Compound	Symmetry	Case	Functional	Remark	Result	expt.
Hf3TiRh2	P4mm	-	PET-OMat-S (machine-learned potential)	-	lowest zone-center optical phonon frequency (negative if imaginary) 59.84 cm-1	-
Pd3TiSc2	Cmmm	-	r2SCAN	-	heat of formation -0.77 eV per atom	-
Sn3InN	Pm-3m	-	PBEsol	-	heat of formation 0.35 eV per atom	-
NaHSe	R-3m	-	r2SCAN	-	average volume per atom 19.2 Å3/atom	-
CsHS3	P21	-	HSE06	-	θ_D from the mean sound velocity 135.4 K	-
GaNaSTe	Cc	-	PBEsol	without LO-TO splitting	highest-frequency Γ mode without LO–TO splitting 353 cm-1	-
TiLuSbO6	P312	-	PBEsol	-	G_VRH 77.84 GPa; Hill-averaged Young's modulus 201.4 GPa; elastic tensor component C11 304.1 GPa; elastic tensor component C12 141.8 GPa; elastic tensor component C13 109.2 GPa	-
ScTeH	P-6m2	-	LDA	-	bulk modulus B 91 GPa	-
NaGaS2	P-3m1	-	r2SCAN	-	average volume per atom 18.5 Å3/atom	-
Cd4Hg3S6Se	R3m	at 2 GPa	PET-MAD-S 1.6+D3(BJ) (machine-learned potential)	without LO-TO splitting	highest-frequency Γ mode without LO–TO splitting 310 cm-1	-
Zn2ZrMg	P4/mmm	-	sX-LDA	-	calculated band-gap energy 0.00 eV	-
TiZr	P-3m1	(4+4) SL	r2SCAN	-	average volume per atom 20.4 Å3/atom	-
VPd	P4/mmm	-	PET-OMat-S (machine-learned potential)	without LO-TO splitting	highest-frequency Γ mode without LO–TO splitting 230 cm-1	-
NbWSiN	Pmm2	-	HSE06	-	calculated band-gap energy 0.00 eV	-
Cd2GeSiAs4	I-4	-	r2SCAN	-	average volume per atom 24.6 Å3/atom	-
geikielite (magnesium titanate)	-	under biaxial strain of +2% in the (11-20) plane	r2SCAN	-	c-axis lattice parameter 14.16 Å; mass per unit volume 3.800 g/cm^3; average nearest-neighbor distance 1.903 Å; shortest bond length from O to its first coordination sphere 1.857 Å; maximum first-shell bond length around oxygen 2.202 Å; ε_⊥ (normal to the (11-20) plane) -1.357 %	unstrained MgTiO3 (R-3): density 3.85 g/cm³; unstrained MgTiO3 (ilmenite, R-3): a = 5.054, c = 13.898 Å (ceramic, hexagonal setting, X-ray diffraction)
CdMg3S4	Cmmm	-	HSEsol	-	calculated band-gap energy 2.53 eV	-
RbMgH2F	P4/mmm	+1.5% uniaxial strain along [110]	PET-OMAD-S (machine-learned potential)	-	E_strain 0.751 meV atom⁻¹; stress along the uniaxial loading direction (positive for tension) 1.158 GPa	-
1T-platinum ditelluride	-	under uniaxial strain of -0.5% in the [11-20] direction	HSE12+SOC	-	calculated band-gap energy 0.00 eV	PtTe2 (layered 1T, P-3m1): band gap 0.5 eV (monolayer, scanning tunneling spectroscopy)
MgZn3SeS2Te	Amm2	-	PET-MAD-S 1.6 (machine-learned potential)	-	shear sound speed (polycrystalline) 2.450 km/s; θ_D from the mean sound velocity 285.4 K	-
ZnPSe2S	P-1	-	HSE06+D3	-	calculated band-gap energy 2.59 eV	-
Cu2RhMo	P4/mmm	using the TiRhCu2 cell parameters	LDA	-	mean density of states in a window of roughly ±0.2 eV centred on E_F 1.207 states/eV per atom; avg. Fermi velocity v_F 2.945 10⁵ m/s	-
BaSnN	P42/mmc	-	r2SCAN	-	heat of formation -0.28 eV per atom	-
MnRhPtIn	F-43m	-	r2SCAN	without LO-TO splitting	highest-frequency Γ mode without LO–TO splitting 201 cm-1	-